Simulation summary

AgLiYBa (I4/mmm, #139) was studied in HSE06, where its V/N equals 30.4 Å3/atom.

Within PET-MAD-S 1.6 (machine-learned potential), ZnKSb (P6_3/mmc, #194) is found to have a V/N of 30.8 Å3/atom. As measured, it has a volume of 31.24 Å³/atom (diffraction).

SrIrGa3 (I4mm) was studied in SevenNet-l3i5 (machine-learned potential), where its V/N equals 21.5 Å3/atom.

Within HSE06, Sc2O2Te (P-3m1, #164) is found to have a V/N of 15.8 Å3/atom.

CaCuIn2 (Cmcm) (at 2 GPa) was studied in PBEsol, where its V/N equals 20.9 Å3/atom. As measured, CaCuIn2 (Cmcm) at ambient pressure has a volume of 22.09 Å³/atom (diffraction).

Within LDA, Mg3Ta2NbPt6 (Cmmm) is found to have a V/N of 15.4 Å3/atom.

chalcopyrite GaCuS2 (I-42d, #122) (-1% [110] uniaxial strain) was studied in LDA, where its V/N equals 17.7 Å3/atom. In experiments on unstrained GaCuS2 (I-42d), the volume is 18.75 Å³/atom (diffraction).

Within HSE06, SnHgCu2TeSe3 (Cm, #8) is found to have a V/N of 26.3 Å3/atom.